DFT results

Q: What does MACE-MPA-0 (machine-learned potential) give for LiAg2Al3O6 (space group C2/m)?
A: The lowest q = 0 optical phonon frequency ν_opt (minus sign if imaginary) is 103.2 1/cm.

Task: estimate the SevenNet-0 (machine-learned potential) result for LiSnP (space group R-3m, no. 166).
Answer: elastic stiffness constant C44 14.53 GPa, VRH Poisson's ratio 0.293, polycrystalline longitudinal elastic wave velocity vl 4.069 km/s, polycrystalline shear wave velocity 2.202 km/s and elastic Debye temperature θD 264.9 K

Task: estimate the PBEsol result for BaY3 (space group P4/mmm, no. 123).
Answer: electronic density of states near the Fermi level (within about 0.2 eV) 1.663 states/eV per atom, average vF 2.630 10⁵ m/s, unscreened plasma energy averaged over polarisation directions 3.583 eV, ħω_p,ab 4.001 eV, c-axis Drude plasma frequency 2.548 eV and orientation-averaged ρλ product 12.95 10⁻¹⁶ Ω m²

Q: What does r2SCAN give for TiNbCoSi2 (space group I-4m2, no. 119) (P = 5 GPa)?
A: The lowest q = 0 optical phonon frequency ν_opt (minus sign if imaginary) is 97.86 1/cm.

Q: What does SOGGA11-X give for KIrS2 (space group R3m, no. 160) (uniaxially strained by +1.5% along [0001])?
A: The calculated Eg is 4.37 eV.

Q: What does PBEsol give for K2MgGeCl6 (space group R-3, no. 148)?
A: The calculated lowest direct band-gap energy E_dir is 3.485 eV.

Q: What does LDA give for Ba2Rh2Si3Ge3 (space group C2, no. 5) (remark: doubtful: it includes the strain energy of another functional's geometry)?
A: The E_f is -0.61 eV per atom.

Task: estimate the PET-MAD-S 1.6 (machine-learned potential) result for CsLiSnBr4Cl2 (space group C2, no. 5) ((001) biaxial strain, ε = -2%) (remark: without LO-TO splitting).
Answer: highest optical phonon frequency at Γ 298 1/cm

Task: estimate the r2SCAN result for VPdNi2Ge2 (space group P4mm, no. 99).
Answer: electronic density of states near the Fermi level (within about 0.2 eV) 0.864 states/eV per atom

Task: estimate the r2SCAN result for Ca6InGaO2 (space group Fm-3m) (at 1 GPa).
Answer: lowest q = 0 optical phonon frequency ν_opt (minus sign if imaginary) 46.11 1/cm

Task: estimate the AM05 result for c-boron nitride (uniaxially strained by +3.6% along [001]).
Answer: E_strain 16.79 meV/atom and uniaxial normal stress (compression negative) 26.11 GPa

Task: estimate the PBEsol result for HfZrV2Sn2 (space group Cmcm, no. 63).
Answer: cell volume per atom 18.9 Å3/atom

Task: estimate the LDA result for CaYTeSe (space group R3m, no. 160).
Answer: cell volume per atom 25.6 Å3/atom

Task: estimate the rMS-RPBEl result for Ru2AlSi2 (space group P-3m1, no. 164) (in the Co2AlSi2 lattice).
Answer: electronic density of states near the Fermi level (within about 0.2 eV) 0.469 states/eV per atom

Task: estimate the HSE06 result for ordered Si0.5Ge0.5N (space group Pmn21, no. 31).
Answer: cell volume per atom 13.5 Å3/atom

Q: What does r2SCAN+D3(BJ) give for Al5P4Sb (space group Imm2) (remark: doubtful: it includes the strain energy of another functional's geometry)?
A: The E_f is -0.60 eV per atom.

Q: What does HLE16 give for GaAsSiS (space group P3m1)?
A: The electron band mass is 0.39 mₑ.

Task: estimate the HSE03 result for MgMnCo2 (space group P4/mmm, no. 123) ((001) biaxial strain, ε = -1.5%) (remark: doubtful: it relaxed to a cell whose proportions differ from the given one's by over 8%).
Answer: net spin moment 1.90 Bohr magnetons per atom

Task: estimate the PET-OMat-S (machine-learned potential) result for TaVSiC3 (space group P3m1, no. 156).
Answer: lowest q = 0 optical phonon frequency ν_opt (minus sign if imaginary) 81.75 1/cm

Q: What does PBEsol give for FePdCu2 (space group P4mm, no. 99)?
A: The elastic stiffness constant C12 is 95.82 GPa, the elastic stiffness constant C13 is 158.8 GPa, the elastic stiffness constant C33 is 211.1 GPa, the elastic stiffness constant C44 is 109.6 GPa, the maximum site-projected spin moment is 2.782 μB and the VRH Poisson's ratio is 0.330.

Q: What does BEEF-vdW give for zinc-blende GaN (space group F-43m) (+3% biaxial strain in the (110) plane)?
A: The cell volume per atom is 12.4 Å3/atom.
As measured, unstrained GaN (P63mc) has a volume of 11.52 Å³/atom (diffraction).

Q: What does BEEF-vdW give for chalcostibite copper antimony disulphide (P = 8 GPa)?
A: The cell volume per atom is 19.3 Å3/atom.
Measurements on CuSbS2 (Pnma) at ambient pressure find a volume of 20.70 Å³/atom (diffraction).

Q: What does r2SCAN give for AgIr7 (space group P4/mmm, no. 123)?
A: The electronic density of states near the Fermi level (within about 0.2 eV) is 0.848 states/eV per atom.

Task: estimate the LDA result for Ca2AuCu (space group P4/mmm).
Answer: electronic density of states near the Fermi level (within about 0.2 eV) 0.644 states/eV per atom and average vF 6.465 10⁵ m/s